DFT results

## (1 0 0)-oriented Co2KSbAs surface in I4mm, thickness t = 5.7 Å
DFT-PBEsol results
DOS near E_F (about ±0.2 eV): 1.083 states/eV per atom

## (0001)-oriented hexagonal sodium bismuthide surface in P63/mmc, thickness t = 8.4 Å
DFT-HSE06 results
calculated bandgap energy: 0.0 eV
measured: Na3Bi (P63/mmc): band gap 0.3 eV (film, 2 layers, 5 K, scanning tunnelling spectroscopy)

## ordered GaSe0.25S0.75 in P3m1, neutral Ga antisite on the Se site (Ga_{Se}), 32-atom supercell
PBE+D3(BJ) results
remark: doubtful: the moment doesn't fit the electron count, so bands are partly filled on this k-mesh
net spin magnetization integrated over the cell: 0.555 Bohr magnetons
largest atomic spin magnetic moment: 0.040 Bohr magnetons

## Ga3PtY in I-4m2
DFT-PBE results
DOS near E_F (about ±0.2 eV): 0.421 states/eV per atom

## Hf2Zr2Se3S5, sheet
DFT-PBEsol results
avg. NN distance r_NN: 2.558 Å
distance between the outermost atomic planes: 3.241 Å
cell length a: 7.311 Å
cell parameter along the b axis: 12.65 Å
mean Se–neighbor distance (3 nearest neighbors): 2.664 Å
mean S–neighbor distance (3 nearest neighbors): 2.539 Å

## (0 1 0)-oriented TaTiSi4 surface in Amm2, thickness t = 7.1 Å
DFT-PBEsol results
work function φ: 4.7 eV

## ordered Sn0.75Ge0.25O2 in C2/m
rigid-ion Morse (force field) results
V/N: 11 Å^3/atom

## (11-20)-oriented ordered Cd0.5Zn0.5Se surface in P3m1, thickness t = 8.1 Å
DFT (LDA) results
CBM depth below vacuum: 4.3 eV

## (1 1 0)-oriented D03 GaFe3 surface, thickness t = 8.0 Å
DFT-PBEsol results
DOS near E_F (about ±0.2 eV): 0.914 states/eV per atom
spin polarization P close to the Fermi level: -42.11 %
largest atomic spin magnetic moment: 2.492 Bohr magnetons

## BaYbPBr in R3m
DFT-PBE results
remark: 4f levels left out
VRH shear modulus G: 17.37 GPa
VRH Young's modulus: 43.95 GPa
elastic stiffness constant C11: 59.16 GPa
elastic stiffness constant C12: 19.68 GPa
elastic stiffness constant C13: 19.04 GPa

## wurtzite cadmium telluride in P63mc
DFT-PBE results
calculated maximum bandgap in the neighbourhood of the Fermi energy: 0.610 eV
calculated energy of the lowest unoccupied state relative to the highest occupied state: 0.610 eV
measured: CdTe (P63mc): band gap 1.47 eV (film, UV-Vis absorption)

## Sn3S4Se2 in C2/m, sheet, 2 layers
vdW-DF-C09 results
CBM depth below vacuum: 5.5 eV

## (1 1 0)-oriented germanium-I surface, 10.2-Å-thick slab passivated with hydrogen
DFT-PBE results
CBM depth below vacuum: 3.8 eV

## TlInSe2 (thallium indium diselenide) in I4/mcm
DFT (LDA) results
V/N: 26 Å^3/atom
measured: volume 27.77 Å³/atom (diffraction)

## LuYO3 in R3c
DFT-r2SCAN results
average electron effective mass: 0.47 mₑ

## AsGaSe2Te in Cm, ultrathin sheet, 1 monolayer
rev-vdW-DF2 results
calculated bandgap energy: 0.0 eV

## (0 1 0)-oriented Ni2FeTi2Zr surface in P21/m, thickness t = 4.1 Å
DFT-PBE results
remark: doubtful
DOS near E_F (about ±0.2 eV): 1.073 states/eV per atom

## PbAu2P2 in Cmcm
DFT (LDA) results
V/N: 20 Å^3/atom
measured: volume 20.64 Å³/atom (diffraction)

## (10-10)-oriented ordered ZnS0.5Se0.5 surface in P63mc, thickness t = 6.7 Å
PBE0@PBE results
calculated smallest direct gap: 3.613 eV

## layered hexagonal AlN in P63/mmc, (11-20) surface, 9.9 Å film
DFT-HSE06 results
calculated bandgap energy: 3.1 eV
measured: bulk AlN (wurtzite, P63mc): band gap 6.02 eV (298 K)

## LuLa3O6 in Cm
DFT-PBE results
V/N: 16 Å^3/atom

## (1 1 0)-oriented Ru2NbTi surface in P4/mmm, thickness t = 8.6 Å
DFT-PBE results
remark: doubtful: it includes the strain energy of another functional's geometry
surface formation energy: 2.2 J m⁻²

## (1 0 0)-oriented ordered SrZr0.5Ti0.5O3 surface in I4/m, thickness t = 8.5 Å
DFT-PBE results
surface formation energy: 1.0 J m⁻²

## ordered Ta0.5Nb0.5B in Amm2, Cl-for-B substitution (Cl_{B}) (site 1 of 2), x_Cl = 7.14%
DFT-r2SCAN results
DOS near E_F (about ±0.4 eV): 0.315 states/eV per atom